Computed values

Within r2SCAN, CrB₄ (space group Immm, No. 71) is found to have a longest distance from B to its first shell of neighbours of 1.855 Å.
Within HSE06, VZr₂Si₂ (space group P4/mbm, No. 127) is found to have a computed band gap of 0.00 eV.
Within r2SCAN, WNbVP₃ (space group R3, No. 146) is found to have a density of states within about 0.4 eV of the Fermi level of 0.439 states/eV per atom and a highest zone-centre vibration of the computed cell of 445.6 cm⁻¹.
Within LMBJ, InSiS₃ (space group C2/m, No. 12) is found to have a hole mass (harmonic mean over directions) of 1.387 m_e.
When Cd0.5Zn0.5S0.5Se0.5 (wurtzite, P63mc) is measured, the band gap is 2.45 eV (film, 300 K, optical transmission). ZnCdSSe (space group Pmm2, No. 25) (+1.2% biaxial strain in the (001) plane) was studied in rSCAN, where its computed band gap equals 1.43 eV.
WVO₅ (space group P4/n, No. 85) was studied in rVV10, where its shear modulus (Hill average) equals 30.65 GPa, its Young's modulus (Hill average) equals 69.61 GPa, its elastic constant C11 equals 115.4 GPa, its elastic constant C12 equals -9.95 GPa, its elastic constant C13 equals 18.52 GPa and its elastic constant C33 equals 32.40 GPa.
Within LDA, NiCo2Pt (space group P4/mmm) is found to have a computed band gap of 0.00 eV.
Within r²SCAN+SOC, Cu₄AgTi (space group F-43m, No. 216) is found to have a volume of 13.2 Å³ per atom.
Within MACE-MPA-0 (machine-learned potential), Al₂CO (space group R-3m, No. 166) (+2% biaxial strain in the (11-20) plane) is found to have an energy relative to the unstrained cell of 7.672 meV/atom and a mean in-plane stress, positive in tension of 5.650 GPa.
ICl₃ (space group P-1, No. 2) (at 4 GPa) was studied in HSE06+D3, where its longest distance from I to its first shell of neighbours equals 2.341 Å and its change in volume equals -24.28 %.
Within r²SCAN+rVV10, TaNb3As4 (space group C2) (remark: doubtful: it includes the strain energy of another functional's geometry) is found to have a formation energy of -0.76 eV per atom.
Within r2SCAN, MgRb₂Cl₄ (space group I4/mmm, No. 139) is found to have a density of 2.767 g/cm³, a mean distance to the nearest neighbour of 2.725 Å, a lattice constant a of 4.994 Å, a lattice constant c of 16.22 Å and a mean distance from Cl to its nearest neighbour of 2.504 Å.
Within PET-MAD-S 1.6 (machine-learned potential), GaAlPBi (space group Pmm2, No. 25) is found to have a bulk modulus of 57 GPa.
Within HSE06, Bi₂Ag₂RbNaK₂ (space group Pm, No. 6) (remark: doubtful: it includes the strain energy of another functional's geometry) is found to have an energy of mixing from K3RbAg2Bi2 and Na3RbAg2Bi2 in the Pm structure of 2.968 meV/atom.
CuMoHf₂ (space group P4/mmm, No. 123) was studied in TM, where its volume equals 17.2 Å³ per atom.
Al₂ScN₃ (space group P-6m2, No. 187) (-0.75% uniaxial strain along [1-100]) was studied in PBEsol, where its volume equals 11.0 Å³ per atom.
Within PET-OMat-S+D3(BJ) (machine-learned potential), SnScTe₃ (space group P-31m, No. 162) is found to have a volume of 32.0 Å³ per atom.
Within vdW-DF3-opt1, In₃AsSb₂ (space group P6₃mc, No. 186) (remark: doubtful: it includes the strain energy of another functional's geometry) is found to have a formation energy of -0.08 eV per atom.
Within r2SCAN, CuRh₂Ba (space group R-3m, No. 166) is found to have a density of states within about 0.2 eV of the Fermi level of 0.942 states/eV per atom, a mean Fermi velocity of 1.966 10⁵ m/s, a Drude plasma energy (mean over directions) of 2.762 eV, a Drude plasma energy (in the basal plane) of 3.353 eV, a resistivity times mean free path, ρλ (mean over directions) of 18.41 10⁻¹⁶ Ω m² and a resistivity times mean free path, ρλ (in the basal plane) of 12.44 10⁻¹⁶ Ω m².
Within PBEsol, wurtzite MgSe (+1.5% uniaxial strain along [1-100]) is found to have a volume of 26.3 Å³ per atom.
Within HSE06, AlWNbTi (space group I4/mmm, No. 139) is found to have a longitudinal speed of sound in a polycrystal of 5.352 km/s, a transverse speed of sound in a polycrystal of 2.582 km/s and an elastic Debye temperature of 340.1 K.
MoW₂ (space group Cmmm, No. 65) was studied in r2SCAN, where its density of states within about 0.2 eV of the Fermi level equals 0.446 states/eV per atom.
Within SG4, Ta4CoSi (space group I422) (-1.6% uniaxial strain along [110]) is found to have a volume of 15.4 Å³ per atom.
MgKAsCl₆ (space group P312, No. 149) (on the lattice of KMgSbCl6) was studied in PBEsol, where its lowest optical phonon at the zone centre (negative if imaginary) equals 53.99 cm⁻¹, its mean electronic relative permittivity equals 3.109, its long-wavelength refractive index (mean over directions) equals 1.763 and its birefringence (extraordinary less ordinary index) equals -0.174.
Within PET-MAD-S 1.6 (machine-learned potential), Ni₂LaPO (space group Cmcm, No. 63) is found to have a shear modulus (Hill average) of 68.68 GPa, a Young's modulus (Hill average) of 176.2 GPa, a Poisson's ratio (Hill average) of 0.283, a longitudinal speed of sound in a polycrystal of 5.538 km/s, a transverse speed of sound in a polycrystal of 3.049 km/s and an elastic Debye temperature of 423.5 K.
Within PBEsol, Mg₄Sr (space group I4/m, No. 87) is found to have a bulk modulus of 27 GPa.
Within PBEsol, SbTaO4 (space group Pnc2) (remark: doubtful) is found to have a hole mass (harmonic mean over directions) of 1.164 m_e.
Within PBEsol, ZnSrO₂ (space group R-3m, No. 166) (+2% biaxial strain in the (10-10) plane, other dimensions held) is found to have a static dielectric constant of 7.6.
Within PBEsol, GeSnSSe (space group Cm, No. 8) is found to have a computed band gap of 0.50 eV.
Within PBEsol+D3, ZnMgSeS (space group Cc, No. 9) is found to have a computed band gap of 2.49 eV.
VRhSb (space group F-43m) was studied in r2SCAN, where its volume equals 18.4 Å³ per atom.
Within HSE06, Ba3PtAu2As3 (space group R32) is found to have a formation energy of -1.07 eV per atom.